DFT results

| Formula | Symmetry | Case | Method | Remark | Volume [Å³/atom] | lab value |
|---|---|---|---|---|---|---|
| calcium perrhenate | No. 164 | - | rVV10 | - | 16 | - |
| Ba4 Mg1 Te5 | No. 166 | - | DFT (r2SCAN) | - | 40 | - |
| Y2Ga2Al3As7 | R3m | - | r2SCANh | - | 26 | - |
| K1 Li1 Sb1 Tl1 | No. 160 | - | r2SCAN-L | - | 32 | - |
| As1 La1 P1 Ru2 | No. 107 | - | rev-vdW-DF2 | - | 18 | - |
| Sn2TeSe6 | P-31m | - | rVV10 | - | 28 | - |
| strontium sulphate | No. 141 | - | PET-OMAD-S (machine-learned potential) | - | 14 | SrSO4 (Pnma): volume 12.78 Å³/atom (diffraction) |
| Ca2 Cd1 S2 Se2 Zn1 | No. 5 | - | DFT-PBEsol | - | 27 | - |
| Mg1 Rh5 | No. 155 | (0001) plane strained biaxially by +2.4% | r2SCAN+SOC | - | 14 | - |
| Hg3 Mg1 S1 Se3 | No. 6 | - | HISS | - | 27 | - |
| Au1 Cu2 Ge1 La4 | No. 25 | - | DFT (r2SCAN) | - | 26 | - |
| Co3 Ru1 Sr8 | No. 221 | - | DFT (r2SCAN) | doubtful | 36 | - |
| Co2 Ge2 Ni1 | No. 160 | - | DFT (r2SCAN) | - | 12 | - |
| GaAl2N3 | P3m1 | +1% biaxial strain in the (0001) plane | DFT-PBEsol | - | 11 | - |
| Cd1 Te6 Zn5 | No. 156 | - | DFT-PBEsol | - | 29 | - |
| Hg1 S6 Zn5 | No. 156 | - | Stillinger-Weber (force field) | - | 21 | - |